Formula	Symmetry	System	measured	Theory	Remark	Result
rhombohedral InBN2	R3m	-	-	DFT-PBE	doubtful	mean electronic relative permittivity 8.237; long-wavelength refractive index (mean over directions) 2.870
trigonal PbSiN2	P3m1	-	-	PBE+D3(BJ)	doubtful	mean electronic relative permittivity 7.772
elpasolite LaLiCs2Cl6	-	+1.5% shear strain between [001] and [110]	-	DFT-PBEsol	-	mean electronic relative permittivity 3.025; long-wavelength refractive index (mean over directions) 1.739
BeZnSeTe	P3m1	-	-	DFT-PBEsol	doubtful	mean electronic relative permittivity 7.559; long-wavelength refractive index (mean over directions) 2.749
wurtzite CdS	P63mc	-	electronic permittivity 5.23, refractive index 2.5 (visible spectrum)	DFT-PBE	doubtful	mean electronic relative permittivity 6.168; long-wavelength refractive index (mean over directions) 2.484
gray selenium (Se)	-	-2.4% biaxial strain in the (10-10) plane	unstrained Se (gray (trigonal), P3121): electronic permittivity 11.6 (along c, high frequency)	PBE+D3(BJ)	doubtful	mean electronic relative permittivity 20.57
BaPbTi2O6	P4mm	-	-	DFT-PBE	-	mean electronic relative permittivity 6.194; long-wavelength refractive index (mean over directions) 2.489; birefringence (extraordinary less ordinary index) -0.210
cubic perovskite TaKO3	-	-1.6% biaxial strain in the (001) plane	unstrained TaKO3 (Pm-3m): electronic permittivity 4.3 (single crystal, infrared reflectivity), refractive index 2.2256 (single crystal, at 633 nm, refractive index at 1539 nm)	DFT-PBE	-	mean electronic relative permittivity 5.307; long-wavelength refractive index (mean over directions) 2.304; birefringence (extraordinary less ordinary index) 0.013
tetragonal TiSrO3	P4mm	-	TiSrO3 (cubic perovskite, Pm-3m): electronic permittivity 5.1 (single crystal, ellipsometry); TiSrO3 (cubic, Pm-3m): refractive index 2.41 (mean index); TiSrO3 (phase not stated): size of the birefringence 0.0024 (single crystal, fully 18O-substituted, approximate low-temperature maximum, under 1.40 kV/cm along [110], rotating analyzer)	DFT-PBE	-	mean electronic relative permittivity 6.063; long-wavelength refractive index (mean over directions) 2.462; birefringence (extraordinary less ordinary index) -0.029
BCT-ZnO	-	-	ZnO (P63mc): electronic permittivity 3.7 (optical frequencies)	DFT-PBE	doubtful	mean electronic relative permittivity 5.458
trigonal Zn3MgO4	P3m1	-2% uniaxial strain along [0001]	-	DFT-PBE	doubtful	mean electronic relative permittivity 4.405
4H-SiC	P63mc	+1.2% biaxial strain in the (0001) plane	unstrained SiC (4H, P63mc): electronic permittivity 6.78 (along c)	DFT (LDA)	-	mean electronic relative permittivity 7.197